Q: What does DFT-PBEsol give for Co₂AlSi (#225) (+1.6% biaxial strain in the (110) plane) (remark: without LO-TO splitting)?
A: The top zone-centre optical mode is 373 cm⁻¹.

Task: estimate the DFT-r2SCAN result for GaGeSb2 (R-3m) (remark: without LO-TO splitting).
Answer: top zone-centre optical mode 145 cm⁻¹

Task: estimate the PET-OMAD-S (machine-learned potential) result for BaSn₂Te₃ (#164) (remark: without LO-TO splitting).
Answer: top zone-centre optical mode 128 cm⁻¹

Task: estimate the DFT-PBEsol result for CoAsS (#31) (+2.4% shear strain between [010] and [001]) (remark: without LO-TO splitting).
Answer: top zone-centre optical mode 408 cm⁻¹

Task: estimate the DFT-r2SCAN result for YAuOS (#166) (remark: without LO-TO splitting).
Answer: top zone-centre optical mode 461 cm⁻¹

Q: What does DFT-r2SCAN give for Ga₂O₃ (#160) (remark: without LO-TO splitting)?
A: The top zone-centre optical mode is 722 cm⁻¹.
Experimentally, Ga2O3 (C2/m) has a highest zone-centre phonon of 767 cm⁻¹ (at room temperature, by Raman scattering, on a single crystal).

Q: What does DFT-HSE06 give for VCo₃ (#221) (remark: without LO-TO splitting)?
A: The top zone-centre optical mode is 326 cm⁻¹.

Q: What does PET-MAD-S 1.6 (machine-learned potential) give for Be₂CdZn₂Te₅ (#119) (remark: without LO-TO splitting)?
A: The top zone-centre optical mode is 462 cm⁻¹.